Calculations on hcp Mg with PET-OMAD-S (machine-learned potential) yield an atomic volume of 22.4 Å^3/atom. In the lab, Mg (P63/mmc) shows a volume of 23.79 Å³/atom (diffraction).
With r2SCAN, we obtain for rock-salt SnTe (space group Fm-3m, #225) an atomic volume of 32.2 Å^3/atom. In the lab, SnTe (Fm-3m) shows a volume of 31.11 Å³/atom (diffraction).
With PBE, we obtain for Nb2WCN2 (space group P3m1, #156) an atomic volume of 10.8 Å^3/atom.
With MACE-MPA-0 (machine-learned potential), we obtain for TiTaB2 (titanium tantalum boride) (space group P4/mmm, #123) an atomic volume of 11.8 Å^3/atom.
With LDA, we obtain for face-centered cubic Li an atomic volume of 18.7 Å^3/atom. As measured, it has a volume of 21.35 Å³/atom (diffraction).
Calculations on Al (space group Fm-3m, #225) (at 12 GPa) with PBE yield an atomic volume of 14.7 Å^3/atom. When Al (Fm-3m) at ambient pressure is measured, the volume is 16.60 Å³/atom (diffraction).
With PET-OMAD-S (machine-learned potential), we obtain for hexagonal close-packed Re an atomic volume of 14.6 Å^3/atom. Experiment gives it a volume of 14.71 Å³/atom (diffraction).
With PBE+D3(BJ), we obtain for cubic SrCl2 an atomic volume of 28.0 Å^3/atom. As measured, it has a volume of 28.23 Å³/atom (diffraction).
Calculations on hexagonal close-packed Ag (at 1.5 GPa) with SCC-DFTB (tight binding) yield an atomic volume of 19.0 Å^3/atom. In experiments on Ag (P63/mmc) at ambient pressure, the volume is 17.81 Å³/atom (diffraction).
Calculations on rock-salt NaBr (space group Fm-3m) (-1% biaxial strain in the (110) plane) with PBEsol yield an atomic volume of 25.8 Å^3/atom. As measured, unstrained NaBr (Fm-3m) has a volume of 26.64 Å³/atom (diffraction).
With PET-MAD-S 1.6 (machine-learned potential), we obtain for φ-AgIn2 (space group I4/mcm) (-0.5% biaxial strain in the (001) plane) an atomic volume of 22.4 Å^3/atom. Measurements on unstrained AgIn2 (I4/mcm) find a volume of 22.17 Å³/atom (diffraction).
With LDA, we obtain for InAl3P4 (indium aluminum phosphide) (space group R3m, #160) an atomic volume of 21.1 Å^3/atom.
Calculations on α-GaN (-0.75% biaxial strain in the (0001) plane) with Stillinger-Weber (force field) yield an atomic volume of 11.4 Å^3/atom. Experimentally, unstrained GaN (P63mc) has a volume of 11.52 Å³/atom (diffraction).
Calculations on NbWCN (space group P3m1) with PET-OMat-S (machine-learned potential) yield an atomic volume of 11.0 Å^3/atom.
Calculations on B2 IrAl with PBEsol yield an atomic volume of 13.3 Å^3/atom.
With revTPSS, we obtain for Na (space group Im-3m) (at 8 GPa) an atomic volume of 23.3 Å^3/atom. When Na (Im-3m) at ambient pressure is measured, the volume is 39.49 Å³/atom (293 K, diffraction).
Calculations on calcite-type ScBO3 (at 4.5 GPa) with PBEsol yield an atomic volume of 9.7 Å^3/atom. Experimentally, ScBO3 (R-3c) at ambient pressure has a volume of 9.93 Å³/atom (diffraction).
With PBEsol, we obtain for rock-salt ScN an atomic volume of 11.2 Å^3/atom. Experimentally, ScN (Fm-3m) has a volume of 11.46 Å³/atom (diffraction).
Calculations on white tin (Sn) with PBEsol yield an atomic volume of 26.9 Å^3/atom. When Sn (I41/amd) is measured, the volume is 27.05 Å³/atom (diffraction).
Calculations on W2GeSi3 (space group P4mm, #99) with PET-MAD-S 1.6 (machine-learned potential) yield an atomic volume of 13.8 Å^3/atom.
With rSCAN, we obtain for α-GeTe (space group R3m, #160) (+1.5% biaxial strain in the (0001) plane) an atomic volume of 28.3 Å^3/atom. Measurements on unstrained GeTe (Fm-3m) find a volume of 27.16 Å³/atom (diffraction).
Calculations on Nb (space group Im-3m, #229) with PBE yield an atomic volume of 18.4 Å^3/atom. Experimentally, Nb (Im-3m) has a volume of 17.98 Å³/atom (diffraction).
Calculations on MgZnSe2 (space group R3m) with optB88-vdW yield an atomic volume of 25.4 Å^3/atom.
With SevenNet-l3i5 (machine-learned potential), we obtain for MgGeAs2 (space group R-3m) an atomic volume of 20.4 Å^3/atom.